crystal, space group, case, lab value, theory, remark, result
rhombohedral Mo2Mn3Si, "R-3m, rhombohedral", -, -, r2SCAN+rVV10, -, volume 13 Å³/atom
delafossite PdCoO2, R-3m, "+2.4% biaxial strain in the (0001) plane, other dimensions held", "unstrained PdCoO2 (delafossite, R-3m): highest zone-centre phonon 730 cm⁻¹ (single crystal)", PBEsol, without LO-TO splitting, top optical phonon 653 cm-1
orthorhombic YAgSSe, "Cmm2, orthorhombic", -, -, r2SCANh, -, calculated smallest direct gap 1.918 eV
SnTe, R-3m, +0.75% biaxial strain in the (0001) plane, -, r2SCAN+rVV10, -, strain normal to the (0001) plane -0.891 %
Rb2PdH6, Fm-3m, -, -, LDA, without LO-TO splitting, top optical phonon 1973 cm-1
hexagonal Pt2Te, "P63/mmc, hexagonal", +4.5% uniaxial strain parallel to [1-100], -, HSE06, -, volume 19 Å³/atom
tetragonal WPtCd, "P4/nmm, tetragonal", -, -, MACE-MPA-0 (machine-learned potential), -, lowest optical phonon at the zone centre (negative if imaginary) 12.21 cm⁻¹
tetragonal Co2CrS4, "P-42m, tetragonal", -, -, r2SCAN+rVV10, doubtful, net moment 0.5 μB/atom
trigonal CsKAsF6, "P3m1, trigonal", -, -, SevenNet-0 (machine-learned potential), without LO-TO splitting, top optical phonon 441 cm-1
Heusler TaCo2Ga, -, "(001) biaxial strain, ε = -2.4%", -, v2-sregTM, -, net moment 0.5 μB/atom
rhombohedral Ag2SrCdCl6, "R3, rhombohedral", -, -, MACE-MPA-0 (machine-learned potential), -, bulk modulus 35 GPa
trigonal RuCoPbO6, "P312, trigonal", pressurized to 2 GPa, -, r2SCAN, -, lowest optical phonon at the zone centre (negative if imaginary) 92.42 cm⁻¹
Fe5Ga, Cmmm, -, -, PBEsol, -, bulk modulus 183 GPa
BaPtSn2Si, I4mm, -, -, PBEsol, -, energy of formation -0.7 eV/atom
tetragonal Ba2CaRuO6, "I4/m, tetragonal", -, -, SevenNet-l3i5 (machine-learned potential), not the ground state, elastic constant C44 23.27 GPa; Poisson's ratio (Hill average) 0.345; longitudinal speed of sound in a polycrystal 5.341 km/s; transverse speed of sound in a polycrystal 2.599 km/s; elastic Debye temperature 351.8 K
YMoN3, Pmc21, -, -, r2SCAN+SOC, -, volume 13 Å³/atom
Sr4Ti3O10, I4/mmm, -, "Sr4Ti3O10 (I4/mmm): band gap 3.39 eV (film, 49.3 nm, in the basal plane, ellipsometry and reflectivity)", r2SCAN, -, calculated band gap 2.3 eV
TiRh2Al3, P4/mmm, +0.75% biaxial strain in the (001) plane, -, PBEsol, without LO-TO splitting, top optical phonon 398 cm-1
orthorhombic In3Ga3NPSb4, "Pmm2, orthorhombic", -, -, SOGGA, -, calculated band gap 0.0 eV
hexagonal SrPtAs, "P-6m2, hexagonal", -, -, PBEsol, -, "density of states within about 0.2 eV of the Fermi level 0.491 states/eV per atom; mean Fermi velocity 5.856 10⁵ m/s; Drude plasma energy (mean over directions) 4.779 eV; Drude plasma energy (in the basal plane) 5.630 eV; Drude plasma energy (along c) 2.265 eV; resistivity times mean free path, ρλ (mean over directions) 14.89 10⁻¹⁶ Ω m²"
LaPd2As2, Fmmm, -, -, PBEsol, -, density of states within about 0.4 eV of the Fermi level 0.358 states/eV per atom; highest zone-centre vibration of the computed cell 242.2 cm⁻¹
CaP, P-6m2, -, -, WC, -, calculated smallest direct gap 0.972 eV
rhombohedral K3TaSeTe3, "R3m, rhombohedral", +1.6% uniaxial strain parallel to [1-100], -, HSE06, -, lattice constant a 12.39 Å; lattice constant c 7.096 Å; density 4.079 g/cm³; mean distance to the nearest neighbour 2.809 Å; shortest distance from K to its first shell of neighbours 3.268 Å; longest distance from K to its first shell of neighbours 3.698 Å
tetragonal ScBi5Ga2O2, "I4/mmm, tetragonal", -, -, rev-vdW-DF2, doubtful: it includes the strain energy of another functional's geometry, energy of mixing from Sc3GaO and Bi3GaO in the Pm-3m structure -68.57 meV/atom